TlSe-type InGaTe2 [I4/mcm], Zn substituting for In, 25% Zn by SOGGA -> theoretical occupied-unoccupied gap 0.000 eV
ordered CdS0.5Te0.5 (010) [Pmc2_1], thickness t = 22.5 Å by LDA -> valence band maximum below the vacuum level 5.43 eV
Ca3STe2 [P6_3/mmc] by optPBE-vdW (remark: doubtful: it includes the strain energy of another functional's geometry) -> enthalpy of formation -1.86 eV/atom
ordered In0.75Ga0.25P [I-42m] by HSE06 -> theoretical minimum direct band gap 1.607 eV; vs lab value: In0.75Ga0.25P (P63mc): band gap = 1.6 eV (nanostructure, 10 K, photoluminescence assigned to band-to-band emission)
Cu8In (100) [I4/mmm], thickness t = 15.5 Å by r²SCAN+D3(BJ) -> work function φ 4.30 eV
ordered Hf0.5Ti0.5Ir2Zn [P4/mmm], Zr dopant on a Ti site (Zr_Ti), 1-in-4 replacement by PBEsol (remark: doubtful: the average over energy may be far from the value at the Fermi level itself, and can even change the other way) -> average DOS within approximately ±0.4 eV of the Fermi level 0.201 states/eV per atom
rhombohedral holmium oxide fluoride (10-11), thickness t = 9.7 Å by HSE06 -> max. atomic spin moment m_s 3.939 Bohr magnetons
BaCdOS [P6_3mc] by PBEsol+D3 (remark: doubtful: it includes the strain energy of another functional's geometry) -> enthalpy of formation -1.85 eV/atom
LaIr2Ga2 [P4/nmm] by PBEsol -> average DOS within approximately ±0.4 eV of the Fermi level 0.516 states/eV per atom
LaFe2C2 (010) [Fddd], thickness t = 4.3 Å by r2SCAN -> surface energy 1.27 J/m^2
MgY2Sc [P4/mmm], (110) surface, 9.9 Å film by optPBE-vdW -> surface energy 1.03 J/m^2
Cu2SiSe2S [Cmc2_1] by PET-OMAD-S (machine-learned potential) -> v_t (polycrystal) 2.492 km/s, Debye temperature derived from elastic moduli 311.2 K